Computed values

[rVV10] C₂BiO₃ (C2/m) (remark: doubtful: two programs disagree under rVV10): wavenumber of the lowest-lying optical phonon at the Brillouin zone centre (negative if imaginary) = 52.68 cm-1
[DFT-PBEsol] ScAg₃As₂O₈ (C2/m), at 4 GPa (remark: without LO-TO splitting): highest optical phonon frequency at Γ = 834 cm-1
[DFT-r2SCAN] K₂TeBr₄I₂ (I4/mmm): V/N = 38 A^3/atom
[r²SCAN-L] NbWVO₉ (P3m1): net magnetic moment μ = 0.2 μB per atom
[PET-OMAD-S (machine-learned potential)] Al₄PAs₃ (Amm2), at 6 GPa: direction-averaged lattice contribution to the thermal conductivity at 300 K = 32.52 W/m-K, Tr(κL)/3 at 300 K with zero isotopic mass variance = 32.52 W/m-K
[DFT-PBEsol] RbKTe₅ (Cm): theoretical Eg = 0.0 eV
[r²SCAN+rVV10] PdNiGeSi (Pmc2₁): DOS near EF (about ±0.2 eV) = 0.268 states/eV per atom
[PET-OMAD-S (machine-learned potential)] ZrAuAl₂ (P4/mmm): elastic constant C44 = 73.08 GPa, Poisson's ratio from the Hill-averaged bulk and shear moduli = 0.282, longitudinal wave velocity of the polycrystalline aggregate = 4.905 km s⁻¹, S-wave velocity of the polycrystalline material = 2.702 km s⁻¹, Debye temperature from elastic wave velocities = 347.8 K
[DFT-PBEsol] Ag3TaSSe3 (R3m), -2.25% biaxial strain in the (0001) plane, other dimensions held: energy difference ΔE with respect to the unstrained lattice = 5.397 meV per atom, half-trace of the in-plane stress tensor (compression negative) = -1.377 GPa
[PET-OMat-S (machine-learned potential)] CuZn₂AlTe₄ (I4̄2m): formation energy from the elements = -0.4 eV/atom
[DFT-r2SCAN] Ag₅Sn (C2), -3% (100) biaxial strain (remark: doubtful): energy difference ΔE with respect to the unstrained lattice = 11.72 meV per atom
[DFT-r2SCAN] HfNiGa (I4mm): DOS near EF (about ±0.2 eV) = 0.731 states/eV per atom, mean magnitude of the group velocity on the Fermi surface = 3.841 10⁵ m/s, direction-averaged Drude plasma frequency = 4.768 eV, free-carrier plasma energy in the ab plane = 4.849 eV, Drude plasma energy ħω_p along the c axis = 4.601 eV, product of resistivity and electron mean free path, averaged over directions = 9.611 10⁻¹⁶ Ω m²
[PET-OMAD-S (machine-learned potential)] LaPd5Sn2 (I4/mmm): formation energy from the elements = -0.6 eV/atom
[DFT-r2SCAN] PdNi2AgSn2 (Cmmm), +1.6% biaxial strain in the (100) plane: d_max from Pd to its first coordination shell = 2.716 Å, strain perpendicular to the (100) plane = -1.766 %
[DFT-r2SCAN] AgCdCl3 (C2/m) (remark: doubtful): hole effective mass (harmonic mean over directions) = 2.269 m_0
[DFT-r2SCAN] Hg₂OTe (I4̄2d): theoretical Eg = 0.0 eV
[HSE06+D3] HP1-SiS2 (P21/c): theoretical Eg = 4.3 eV
[PET-MAD-S 1.6 (machine-learned potential)] Ga₇AsSb₆ (R3m) (remark: metallic, and in good metals electrons carry most of the heat; the lattice part leaves out scattering by electrons, so may be too high): wavenumber of the lowest-lying optical phonon at the Brillouin zone centre (negative if imaginary) = 27.36 cm-1, direction-averaged lattice contribution to the thermal conductivity at 300 K = 22.37 W/m-K, phonon thermal conductivity κph in the plane normal to c at 300 K = 23.51 W/m-K, phonon thermal conductivity along the c-axis at 300 K = 20.08 W/m-K, Tr(κL)/3 at 300 K with zero isotopic mass variance = 22.74 W/m-K
[OFR2] Ti₄CoPd (P4/mmm): V/N = 15 A^3/atom
[optPBE-vdW] C15 Cr₂Zr (Fd3̄m): DOS near EF (about ±0.2 eV) = 0.713 states/eV per atom
[vdW-DF-cx] RbKPdC₂ (P3m1): V/N = 25 A^3/atom
[DFT-PBEsol] Pd₃In (Immm): DOS near EF (about ±0.4 eV) = 0.576 states/eV per atom
[TASK] GeSi₅ (P3m1): theoretical Eg (direct) = 2.238 eV
[DFT-PBEsol] TaTiMo₂ (Cmmm): bulk modulus B0 = 214 GPa
[BEEF-vdW] Ta₂Nb₂CN (Imm2), cell parameters taken from Ta₂Mo₂CN: DOS near EF (about ±0.2 eV) = 0.741 states/eV per atom
[SCAN+rVV10] Sc₃NbO (Pm3̄m): V/N = 17 A^3/atom
[DFT-HSE06] RbNaTeCl₆ (P312), uniaxial [11̄00] strain of -2.4%: theoretical Eg (direct) = 3.983 eV
[DFT-PBEsol] Mg₂Cd₂SeS₃ (Imm2): theoretical Eg = 0.5 eV
[DFT-HSE06] Pt₂Cu (I4/mmm): DOS near EF (about ±0.2 eV) = 0.720 states/eV per atom, mean magnitude of the group velocity on the Fermi surface = 5.289 10⁵ m/s
[optPBE-vdW] C15 LaCo₂: DOS near EF (about ±0.2 eV) = 1.278 states/eV per atom, spin polarisation near the Fermi level = -44.58 %, maximum spin magnetic moment on a single atom = 0.662 μ_B
[DFT-PBEsol] polar orthorhombic zirconia, (010) biaxial strain, ε∥ = +1%, ε⊥ = 0 (remark: without LO-TO splitting): highest optical phonon frequency at Γ = 701 cm-1; vs experiment: unstrained ZrO2 (monoclinic, P21/c): highest zone-centre phonon = 753 cm⁻¹ (powder, Raman spectroscopy)
[DFT-r2SCAN] calcium pyrovanadate (C2/m): calculated density = 3.019 g/cc, mean nearest-neighbour distance = 1.815 Å, unit-cell parameter a = 7.222 Å, cell parameter along the b axis = 9.258 Å, unit-cell edge length c = 4.951 Å, angle between the a and c axes of the conventional cell = 102.3 °